DFT results

Formula & Space group & System & Theory & Remark & Result & observed \\
\hline
BaPdAs & P-6m2 & - & LAK & - & volume 27.6 Å³ per atom & - \\
C$_4$H$_4$Br$_2$ & P$\bar{1}$, no. 2 & - & HSE06+D3 & - & volume 15.3 Å³ per atom & - \\
Ni$_3$Co & P6$_3$/mmc, no. 194 & -2.4% (0001) biaxial strain & MS-B86bl & doubtful: the cells may be in different spin or electronic states, so their differences needn't come from the stated change & net magnetic moment 0.94 μB per atom & unstrained Co0.25Ni0.75 (alloy, fcc, Fm-3m): saturation moment per atom = 0.876 μB (298 K) \\
Ba$_2$ZnSeO$_6$ & Fm$\bar{3}$m, no. 225 & - & DFT (PBEsol) & - & volume 12.5 Å³ per atom & - \\
AuCl$_3$ & P2$_1$/c, no. 14 & +1.5% (001) biaxial strain & rMS-RPBEl & - & median energy of the optical transitions 4.800 eV & - \\
Ag2CdGeS4 & I-42m & - & PET-MAD-S 1.6 (machine-learned potential) & - & elastic constant C44 19.74 GPa; Poisson's ratio (Hill average) 0.377; longitudinal speed of sound in a polycrystal 3.991 km/s; transverse speed of sound in a polycrystal 1.771 km/s; elastic Debye temperature 209.2 K & - \\
L12 Fe$_3$Ge & - & +2% axial strain in the [001] direction & DFT-LDA & - & orbital moment of the most magnetic element 0.078 μB; energy relative to the unstrained cell 1.032 meV/atom; uniaxial stress, positive in tension 2.136 GPa & - \\
thortveitite-type Mg$_2$As$_2$O$_7$ & C2/m, no. 12 & -1% axial strain in the [010] direction & PET-OMat-S (machine-learned potential) & - & volume 12.3 Å³ per atom & unstrained Mg2As2O7 (C2/m): volume = 11.77 Å³/atom (diffraction) \\
fluorite-type PtAl$_2$ & Fm$\bar{3}$m, no. 225 & +2% axial strain in the [111] direction & DFT-LDA & - & volume 17.1 Å³ per atom & unstrained PtAl2 (Fm-3m): volume = 17.20 Å³/atom (diffraction) \\
NaScW2O8 & P-3m1 & - & DD-r²SCANH & - & calculated smallest direct gap 7.364 eV; median energy of the optical transitions 11.51 eV & - \\
Ba$_2$Sr$_2$Se$_3$Te & I4/mmm, no. 139 & - & GLLB-SC & - & calculated band gap 3.67 eV & - \\
Ca$_2$N$_2$Br & C2/c, no. 15 & - & DFT-LDA & - & calculated band gap 0.00 eV & - \\
PN$_2$F$_5$ & P1, no. 1 & - & HSE06+D3 & doubtful & mean electron effective mass 2.74 electron masses & - \\
BaSr$_3$Hf$_4$O$_{12}$ & Amm2, no. 38 & - & r2SCAN meta-GGA & - & volume 13.8 Å³ per atom & - \\
Li$_4$SrCS & P$\bar{6}$m2, no. 187 & - & DFT (PBEsol) & doubtful: the gap is so narrow that the bands may be inverted & mean electron effective mass 0.26 electron masses & - \\
Cd3HgS4 & Amm2 & - & DFT (PBEsol) & - & hole mass (harmonic mean over directions) 0.177 m_e & - \\
FePd$_3$Ni$_{12}$ & P4/mmm, no. 123 & - & EAM (force field) & - & volume 11.8 Å³ per atom & - \\
CrMoPAs3 & Cm & - & PET-OMat-S (machine-learned potential) & - & shear modulus (Hill average) 84.25 GPa; Young's modulus (Hill average) 206.5 GPa; Poisson's ratio (Hill average) 0.226; longitudinal speed of sound in a polycrystal 5.756 km/s; transverse speed of sound in a polycrystal 3.426 km/s; elastic Debye temperature 452.3 K & - \\
PtS & P4$_2$/mmc, no. 131 & - & DFT (PBEsol) & - & volume 18.3 Å³ per atom & volume = 18.36 Å³/atom (diffraction) \\
InAl$_7$As$_7$P & Cm, no. 8 & -1.5% (100) biaxial strain & DFT (PBEsol) & - & hole mass (harmonic mean over directions) 0.256 m_e; energy relative to the unstrained cell 5.257 meV/atom; mean in-plane stress, positive in tension -2.427 GPa & - \\
TiMo$_5$Ge$_2$ & P$\bar{4}$m2, no. 115 & P = 12 GPa & r2SCAN meta-GGA & - & volume 14.4 Å³ per atom & - \\
SC16 GaAs & Pa$\bar{3}$, no. 205 & +2% axial strain in the [110] direction & HSE06 hybrid DFT & - & energy relative to the unstrained cell 3.077 meV/atom; uniaxial stress, positive in tension 2.319 GPa & - \\
In$_4$BNAs$_4$ & R3m, no. 160 & - & r2SCAN meta-GGA & - & formation energy 0.03 eV per atom & - \\
GeSn$_2$S$_4$Se$_2$ & C2/m, no. 12 & - & PET-MAD-S 1.6+D3(BJ) (machine-learned potential) & - & lowest optical phonon at the zone centre (negative if imaginary) 57.87 cm⁻¹ & - \\
rock-salt TiC & Fm$\bar{3}$m, no. 225 & - & PET-OMAD-S (machine-learned potential) & - & volume 9.9 Å³ per atom & volume = 10.13 Å³/atom (diffraction) \\
Hf$_2$CrMn & Fm$\bar{3}$m, no. 225 & - & DFT-LDA & - & density of states within about 0.2 eV of the Fermi level 1.377 states/eV per atom; mean Fermi velocity 3.370 10⁵ m/s; spin polarisation near the Fermi level -45.13 %; largest spin moment on one atom 1.454 μB & - \\
C$_{22}$Cl$_{14}$ & C2/m, no. 12 & - & r²SCAN+D3(BJ) & - & mean distance from the Cl site to its first shell of neighbours 1.708 Å & - \\
SiCl$_4$ & I$\bar{4}$3m, no. 217 & P = 1.5 GPa & HSE06+BSE & - & binding energy of the lowest direct exciton 2.352 eV; energy of the lowest bright exciton 5.987 eV; onset of strong absorption (10 per μm) 5.815 eV; reflectance at 589 nm 7.400 %; refractive index at 589 nm 1.747 & - \\
Zr$_3$TiSb$_2$As$_2$ & P3m1, no. 156 & P3m1-type order, 20% pairs of dissimilar atoms & HSE06 hybrid DFT & - & density of states within about 0.4 eV of the Fermi level 0.276 states/eV per atom & - \\
AuBe5-type UNi$_5$ & - & +4.5% (111) biaxial strain & r²SCAN+SOC & - & volume 13.1 Å³ per atom & - \\
Pd2P & Cmc21 & - & DFT (PBEsol) & - & volume 14.2 Å³ per atom & - \\
LiZn$_2$GaS$_4$ & I$\bar{4}$2m, no. 121 & -0.8% (100) biaxial strain & r2SCAN meta-GGA & - & energy relative to the unstrained cell 0.695 meV/atom; mean in-plane stress, positive in tension -0.687 GPa & - \\